Calculated properties

Within PET-OMAD-S (machine-learned potential), RuOs₃Al₈ (space group Immm, #71) is found to have an enthalpy of formation of -0.55 eV atom⁻¹.

B1 MgO (pressure: 3 GPa) was studied in HSE06@PBE, where its calculated E_g equals 6.66 eV. Experimentally, MgO (Fm-3m) at ambient pressure has a band gap of 7.77 eV (reflectance).

RhCuIn2 (space group P4/mmm) was studied in PBEsol (remark: without LO-TO splitting), where its maximum zone-center phonon frequency (no LO-TO splitting) equals 178 cm⁻¹.

MgZnSe₂ (space group R-3m, #166) was studied in PBEsol (remark: without LO-TO splitting), where its maximum zone-center phonon frequency (no LO-TO splitting) equals 270 cm⁻¹.

Within r2SCAN, rock-salt LaTe (space group Fm-3m) is found to have a DOS near E_F (about ±0.2 eV) of 0.694 states/eV per atom, an average Fermi velocity of 6.481 10⁵ m/s, a Drude plasma energy ħω_p averaged over directions of 4.943 eV and a ρ_0λ averaged over transport directions of 14.19 10⁻¹⁶ Ω m².

B2 RuAl (+1.6% uniaxial deformation along [110], cell otherwise fixed) was studied in PBEsol, where its DOS near E_F (about ±0.2 eV) equals 0.788 states/eV per atom, its average Fermi velocity equals 5.581 10⁵ m/s, its Drude plasma energy ħω_p averaged over directions equals 7.794 eV, its ρ_0λ averaged over transport directions equals 5.563 10⁻¹⁶ Ω m², its ΔE vs. the undeformed cell equals 4.001 meV/atom and its uniaxial stress σ (positive in tension) equals 5.864 GPa.

MgSiO3 (space group R-3c) was studied in r2SCAN, where its mass density equals 3.196 g/cc, its ⟨d_NN⟩ equals 1.682 angstrom, its unit cell dimension a equals 4.982 angstrom, its cell length c equals 14.56 angstrom and its average nearest-neighbor distance at the 3-coordinate Si site equals 1.580 angstrom. When MgSiO3 (pyroxene) is measured, the density is 3.21 g/cm³ (298 K, magnesium end-member).

GaAlO₃ (space group R3m, #160) (-0.5% biaxial strain parallel to (0001)) was studied in PBE+D3(BJ), where its mean atomic volume equals 10.4 A^3/atom.

Within PET-MAD-S 1.6 (machine-learned potential), α-LiAlO₂ (shear strain of +1.12% between the [0001] and [1-100] directions) is found to have a ΔE vs. the undeformed cell of 0.220 meV/atom and a σ_shear of 0.831 GPa.

3R-YCuO₂ was studied in PBEsol, where its lowest ω_opt(Γ) (< 0 if imaginary) equals 123.6 cm⁻¹, its isotropic average of the lattice thermal conductivity tensor at 300 K equals 15.46 W/m·K, its in-plane (⊥ c) lattice thermal conductivity at 300 K equals 14.18 W/m·K, its c-axis lattice thermal conductivity at 300 K equals 18.03 W/m·K and its average lattice thermal conductivity of the isotopically pure crystal at 300 K equals 15.66 W/m·K.

Within PBEsol, CuAu-ordered GaAlAs2 (space group P-4m2) (-1.2% uniaxial strain along [001]) is found to have a unit cell dimension a of 4.026 angstrom, a cell length c of 5.595 angstrom, a mass density of 4.515 g/cc, a ⟨d_NN⟩ of 2.450 angstrom, a min. As–1NN distance of 2.450 angstrom and a longest As–X distance (X = first-shell neighbor) of 2.453 angstrom.

rock salt MgS (uniaxial [001] strain of +1%) was studied in SevenNet-0 (machine-learned potential), where its ΔE vs. the undeformed cell equals 0.357 meV/atom and its uniaxial stress σ (positive in tension) equals 0.630 GPa.